Simulation summary

Compound; Symmetry; Functional; Result; expt.
ordered Mg0.25Hg0.5Cd0.25Se; #121; HSE; calculated Eg (direct) 1.13 eV; -
Zn3GaSbTe3; Pmm2; HSE; "calculated Eg (direct) 1.70 eV; calculated band gap with SOC 1.35 eV"; -
beta-ZnMoO4; -; HSE; "calculated Eg (direct) 3.78 eV; calculated band gap with SOC 3.75 eV; mass density 5.67 g/cc; energy relative to competing phases 45 meV per atom"; "optical gap = 3.17 eV (at an unstated temperature, by optical absorption, on a powder of microcrystals); ZnMoO4 (P-1): density = 4.34 g/cm³"
ordered Rb0.75K0.25BaTiNbO6; #156; HSE; "calculated Eg (direct) 3.80 eV; calculated band gap with SOC 3.75 eV"; -
ordered Mg0.75Cd0.25S; #221; HSE; "calculated Eg (direct) 2.31 eV; mass density 3.54 g/cc; energy relative to competing phases 57 meV per atom"; -
Cs2WO4; #62; HSE; "calculated Eg (direct) 6.40 eV; calculated band gap with SOC 6.40 eV"; -
orthorhombic CdP2; -; HSEsol; "calculated Eg (direct) 2.39 eV; mass density 4.24 g/cc"; "density = 4.18 g/cm³ (α, single crystal, X-ray); CdP2 (P43212): band gap = 2.02 eV (single crystal, 293 K)"
rhombohedral LaGaO3; R-3c; r²SCANh; "calculated Eg (direct) 5.58 eV; calculated band gap with SOC 5.44 eV; mass density 7.28 g/cc; energy relative to competing phases -18 meV per atom"; "LaGaO3 (Pnma): band gap = 4.4 eV; LaGaO3 (perovskite, Pnma): density = 7.208 g/cm³ (from unit-cell volume)"
AlWO4; #12; HSE; "calculated Eg (direct) 2.39 eV; calculated band gap with SOC 2.32 eV"; -
BiRuF6; #148; HSE; calculated Eg (direct) 2.65 eV; -
Ag2CuCo3O6; P-3m1; r²SCAN+U; calculated Eg (direct) 2.26 eV; -
ordered Cd0.5Zn0.5As2; #14; HSE; calculated Eg (direct) 0.97 eV; -
ordered ZnGe0.5Si0.5As2; #82; HSE; calculated Eg (direct) 1.52 eV; -
KNaGdScS4; #10; HSE; calculated Eg (direct) 2.79 eV; -
KCdInAs2; #62; HSE06+D3; "calculated Eg (direct) 0.39 eV; mass density 5.21 g/cc"; -
CuBeO2; P42/mmc; r²SCANh; "calculated Eg (direct) 2.62 eV; mass density 5.03 g/cc; energy relative to competing phases 29 meV per atom"; -
La2HfO2N2; #55; HSE; calculated Eg (direct) 1.75 eV; -
ordered ZnGeAs0.5P1.5; #5; HSE; "calculated Eg (direct) 1.94 eV; mass density 4.44 g/cc; energy relative to competing phases 4 meV per atom"; -
PdSe; #84; HSE; "calculated Eg (direct) 0.71 eV; calculated band gap with SOC 0.33 eV; mass density 7.75 g/cc"; band gap = 0.2 eV (B34, polycrystal, thermal gap, n-type), density = 7.8 g/cm³
Si3O6At; #12; HSE; calculated Eg (direct) 2.22 eV; -
BeGeN2; I-42d; HSE; "calculated Eg (direct) 4.53 eV; mass density 4.99 g/cc; energy relative to competing phases 6 meV per atom"; BeGeN2 (Pmc21): band gap = 4.9 eV (powder, diffuse reflectance)
Y2GeO5; C2/c; HSE; "calculated Eg (direct) 5.87 eV; mass density 4.82 g/cc; energy relative to competing phases -14 meV per atom"; Y2GeO5 (phase not stated): density = 4.83 g/cm³
LiCuIn2Te4; I-4; HSE; calculated Eg (direct) 1.58 eV; -
Na3Cu2AuO6; C2/m; r²SCAN+U; calculated Eg (direct) 1.37 eV; -